DFT results

formula, space group, theory, volume [Å³ per atom], measured
Pd₁₂Cu₃Ge₄, "I4̄3d, cubic", DFT (r2SCAN), 14.4, -
MgZn₃(NH₂)₄F₄, "P1, triclinic", hybrid DFT (HSE06), 11.9, -
Ca₁₅Sn₁₆TeO₄₈, "P1, triclinic", B3LYP, 13.8, -
CuSbS₂, "P3m1, trigonal", DFT (r2SCAN), 20.6, CuSbS2 (Pnma): volume = 20.69 Å³/atom (diffraction)
RaCa₇W₈O₃₂, "P4̄, tetragonal", r2SCANh, 13.5, -
CdTe₃, "P3̄m1, trigonal", r2SCAN+rVV10, 33.7, -
NaLa₃Te₄, "P6₃/mmc, hexagonal", r2SCAN+rVV10, 34.4, -
PtSi₁₅O₃₂, "C2/m, monoclinic", r2SCAN0, 7.8, -
KCuO2, Cmcm, r2SCAN+U, 17.3, volume = 17.33 Å³/atom (diffraction)
Pb₃BiRu₄O₁₄, "C2, monoclinic", DFT (r2SCAN), 12.6, -
NiSiP, "P2₁3, cubic", DFT (r2SCAN), 14.0, -
Mg3Ge2Nb2O12, P-1, r2SCAN+U, 11.5, -